Calculated properties

- V (Im-3m), -1.5% uniaxial strain along [111]: LDA mean Fermi velocity 3.963 10⁵ m/s, Drude plasma energy (mean over directions) 8.296 eV, Drude plasma energy (in the basal plane) 8.283 eV, Drude plasma energy (along c) 8.321 eV, resistivity times mean free path, ρλ (mean over directions) 3.400 10⁻¹⁶ Ω m², resistivity times mean free path, ρλ (in the basal plane) 3.393 10⁻¹⁶ Ω m² [measured: unstrained V (Im-3m): plasma energy = 5.29 eV (from infrared Drude fit, optical), plasma energy = 5.2 eV]
- Ga2CO (R-3m): PBEsol bulk modulus 172 GPa
- Cd8S3SeTe4 (P3m1): Stillinger-Weber (force field) volume 29.5 Å³/atom
- HfPdGe (Pnma): PBEsol formation energy -0.90 eV/atom
- MoNbCSn (P-3m1): PBEsol volume 15.0 Å³/atom
- MgGeN2 (P63/mmc): OFR2 calculated band gap 0.40 eV [measured: MgGeN2 (Pna21): band gap = 4.28 eV (film, optical transmittance)]
- Ir2CoV3 (C2/m): MACE-MPA-0 (machine-learned potential) formation energy -0.40 eV/atom
- NaRb2P (P6_3/mmc), under biaxial strain of -0.75% in the (0001) plane: PBEsol volume 32.7 Å³/atom
- Cd3Sr2O5 (Immm), in the Sr2Zn3O5 lattice: HSE06 (remark: doubtful) calculated band gap 0.68 eV
- Zn4S3Se (P-4m2): BLYP+U volume 21.4 Å³/atom
- IrKTe2 (P-3m1): HISS volume 27.9 Å³/atom
- GaIn5AsPSb4 (Cm), uniaxially strained by +1% along [100]: BEEF-vdW (remark: without LO-TO splitting) highest zone-center phonon 271 cm-1
- lanthanum sulfoiodide (LaSI) (R-3m): r2SCAN+D3(BJ) density 4.684 g/cm³, mean distance to the nearest neighbour 3.013 Å, lattice constant a 4.716 Å, mean distance from the La site to its 4 nearest neighbours 2.842 Å [measured: LaSI (orthorhombic, Pbca): density = 5.18 g/cm³ (X-ray density)]
- CaBaS2 (P6_3/mmc): HISS volume 27.3 Å³/atom
- SnLaMg (P4/nmm): MACE-MPA-0 (machine-learned potential) elastic constant C44 14.38 GPa, Poisson's ratio (Hill average) 0.315, longitudinal speed of sound in a polycrystal 3.821 km/s, transverse speed of sound in a polycrystal 1.987 km/s, elastic Debye temperature 217.0 K
- indium(II) telluride (InTe) (Fm-3m), under biaxial strain of -2.4% in the (111) plane: HSE06 (remark: doubtful: the k-mesh, or the interpolation on it, may be too coarse) volume 29.5 Å³/atom [measured: unstrained InTe (Fm-3m): volume = 29.22 Å³/atom (diffraction)]